DFT results

Task: estimate the GGA-PBE result for orthorhombic ordered Hf₀.₂₅Zr₀.₇₅O₂ in Amm2 (+1.5% uniaxial strain along [010]).
Answer: mean electron mass 0.86 electron masses

Task: estimate the PET-MAD-S 1.6+D3(BJ) (machine-learned potential) result for monoclinic ordered Cd₀.₅Hg₀.₅I₂ in C2/m (remark: without LO-TO splitting).
Answer: top optical phonon 130 cm⁻¹

Q: What does GGA-PBE give for orthorhombic SrPbSn₂O₆ in Amm2?
A: The mean electron mass is 0.52 electron masses.

Task: estimate the DFT-LDA result for C14 TiFe₂.
Answer: density of states within about 0.4 eV of the Fermi level 1.464 states/eV per atom, spin polarisation near the Fermi level -8.84 % and largest spin moment on one atom 0.914 μB
Experimentally, TiFe2 (P63/mmc) has an ordered moment of 1.4 μB (for Fe, the largest, on the 6h site, at 4 K).

Task: estimate the GGA-PBEsol result for cubic ordered In₀.₇₅Ga₀.₂₅P in P-43m (-3% uniaxial strain along [111]).
Answer: energy relative to the unstrained cell 8.010 meV/atom and uniaxial stress, positive in tension -3.499 GPa

Task: estimate the GGA-PBE result for monoclinic Mg₃CdHgSSe₄ in Pm (-1.2% biaxial strain in the (001) plane).
Answer: hole mass (harmonic mean over directions) 0.294 m_e

Task: estimate the r²SCAN result for rhombohedral ordered Ga₁.₅Al₀.₅O₃ in R3.
Answer: theoretical smallest direct gap 4.252 eV
Experimentally, Ga1.5Al0.5O3 (alloy, monoclinic beta, C2/m) has a band gap of 5.15 eV (film, XPS energy loss onset).

Q: What does r²SCAN give for cubic Zn₃P₂ in Pn-3m (at 4 GPa)?
A: The density of states within about 0.2 eV of the Fermi level is 0.082 states/eV per atom.

Task: estimate the GGA-PBEsol result for rhombohedral BiSbSe₃ in R3m (at 8 GPa).
Answer: density of states within about 0.2 eV of the Fermi level 0.228 states/eV per atom

Q: What does GGA-PBE give for tetragonal GeBiSbSe₄ in I-4m2?
A: The volume is 28 Å³ per atom.

Q: What does PET-MAD-S 1.6 (machine-learned potential) give for rhombohedral AgInNF in R3m (remark: doubtful: it includes the strain energy of another functional's geometry)?
A: The energy of formation is -0.5 eV per atom.

Q: What does SevenNet-l3i5+D3(BJ) (machine-learned potential) give for NaLiSbNbO6 in R3?
A: The elastic constant C44 is 90.09 GPa, the Poisson's ratio (Hill average) is 0.257, the longitudinal speed of sound in a polycrystal is 7.084 km/s, the transverse speed of sound in a polycrystal is 4.049 km/s and the elastic Debye temperature is 596.7 K.

Task: estimate the SCAN result for monoclinic Fe₂OS in C2/m.
Answer: density of states within about 0.4 eV of the Fermi level 0.336 states/eV per atom and largest spin moment on one atom 3.304 μB

Task: estimate the PET-OMat-S (machine-learned potential) result for tetragonal SrPd₂As₂ in P4/mmm.
Answer: volume 21 Å³ per atom

Task: estimate the r²SCAN result for monoclinic Pt₂CuAl₅ in Pm.
Answer: lattice constant a 4.491 Å, lattice constant b 3.019 Å, lattice constant c 8.824 Å, density 8.376 g/cm³, mean distance to the nearest neighbour 2.559 Å and β of the conventional cell 102.7 °

Task: estimate the GGA-PBE result for InGaSb2 in Ima2.
Answer: volume 33 Å³ per atom

Task: estimate the r²SCAN result for cubic BaSrZrNbO₆ in F-43m.
Answer: energy of formation -3.4 eV per atom

Q: What does GGA-PBEsol give for rhombohedral CdZn₃S₃Se in R3m (+1% biaxial strain in the (0001) plane)?
A: The volume is 22 Å³ per atom.

Q: What does GGA-PBE give for an isolated sheet of ZrSSe?
A: The mean distance to the nearest neighbour is 2.634 Å, the height between the outermost atoms is 3.256 Å, the lattice constant a is 3.640 Å and the mean distance from the Zr site to its 6 nearest neighbours is 2.660 Å.

Q: What does GGA-PBEsol give for orthorhombic ordered Ta₀.₅Nb₀.₅Mo in Pmmm (remark: without LO-TO splitting)?
A: The top optical phonon is 257 cm⁻¹.

Q: What does optB88-vdW give for tetragonal RuO₂ in P4₂/mnm (-1% uniaxial strain along [001])?
A: The density of states within about 0.2 eV of the Fermi level is 0.561 states/eV per atom, the energy relative to the unstrained cell is 1.493 meV/atom and the uniaxial stress, positive in tension is -3.831 GPa.

Task: estimate the PBE+D3(BJ) result for monoclinic TiMoS₂Se₂ in Pm.
Answer: mean distance from the Ti site to its 6 nearest neighbours 2.496 Å

Task: estimate the GGA-PBEsol result for zinc-blende ZnO (-1.5% biaxial strain in the (110) plane) (remark: doubtful).
Answer: static permittivity 11
Experiment gives unstrained ZnO (P63mc) a static permittivity of 8.33.

Q: What does EAM (force field) give for TiTaCo6 in P4/mmm (-1% uniaxial strain along [100])?
A: The energy relative to the unstrained cell is 0.401 meV/atom and the uniaxial stress, positive in tension is -1.020 GPa.